DFT results

Task: estimate the DFT-r2SCAN result for ordered K1.5Na0.5WO4 (space group P-3m1, trigonal).
Answer: V/N 17.1 Å^3/atom
In the lab, K1.5Na0.5WO4 (C2/c) shows a volume of 17.39 Å³/atom (293 K, diffraction).

Task: estimate the DFT-r2SCAN result for YScIn2N4 (space group P4mm, tetragonal) (-1% biaxial strain parallel to (001)).
Answer: V/N 12.7 Å^3/atom

Q: What does MACE-MPA-0 (machine-learned potential) give for MgTiO3 (space group Cmc21, orthorhombic)?
A: The V/N is 10.7 Å^3/atom.
As measured, MgTiO3 (R-3) has a volume of 10.25 Å³/atom (diffraction).

Task: estimate the DFT-r2SCAN result for CsBaCO3F (space group P-6m2, hexagonal).
Answer: V/N 19.8 Å^3/atom

Q: What does DFT-PBEsol give for CdHfF6 (space group Fm-3m, cubic) (external pressure of 16 GPa)?
A: The V/N is 16.2 Å^3/atom.

Q: What does PET-OMAD-S (machine-learned potential) give for CaCdV2O7 (space group C2, monoclinic)?
A: The V/N is 14.3 Å^3/atom.

Q: What does HSE12s give for NbCoSi2 (space group P4/nmm, tetragonal)?
A: The V/N is 13.4 Å^3/atom.

Q: What does WC give for Mg3SSeTe (space group Imm2)?
A: The V/N is 27.6 Å^3/atom.

Task: estimate the HISS result for Pb2GeSn (space group R-3m).
Answer: V/N 34.2 Å^3/atom

Q: What does SCAN+rVV10 give for AgGaGeSe4 (space group I-4, tetragonal) (+2.4% uniaxial deformation along [100])?
A: The V/N is 25.0 Å^3/atom.

Q: What does DFT-r2SCAN give for MoRh (space group P21/m, monoclinic)?
A: The V/N is 14.5 Å^3/atom.

Q: What does DFT-PBEsol give for ordered Fr3SeI0.5Br0.5 (space group P-6m2, hexagonal) (-1% biaxial strain parallel to (0001))?
A: The V/N is 55.5 Å^3/atom.